Simulation summary

According to revPBE+D3, B2 YAu has a lattice parameter a of 3.543 angstrom. As measured, YAu (Pm-3m) has a = 3.559 Å (diffraction).
According to revTPSS, face-centered cubic platinum has a magnetic moment of 0.0 μB per atom.
At the r2SCAN+D3 level, trigonal TlAgSe<sub>2</sub> (P-31m) shows a formation enthalpy of 0.1 eV atom⁻¹.
According to SCAN, rutile magnesium fluoride has a formation enthalpy of -3.9 eV atom⁻¹. As measured, it has a formation enthalpy of -1120 kJ/mol (298 K).
According to optB86b-vdW, Cs3Bi2I6Cl3 (P-3m1) has a formation enthalpy of -1.2 eV atom⁻¹.
At the optB88-vdW level, tetragonal gold(I) iodide (P4<sub>2</sub>/ncm) shows an atomic volume of 33 Å³ per atom. Experimentally, it has a volume of 32.48 Å³/atom (diffraction).
At the r2SCAN0 level, monoclinic zinc phosphorus trisulfide (C2/m) shows a lattice parameter a of 5.962 angstrom, a b-axis length of 10.327 angstrom, a lattice parameter c of 7.001 angstrom and an angle β between lattice vectors a and c of 106.41 degrees. Experiment gives it a = 5.97 Å (on the paper's own axes).
According to HSE06+D3, cubic zinc disulfide (Pa-3) has a calculated bandgap of 2.5 eV. In the lab, it shows a band gap of 2.7 eV.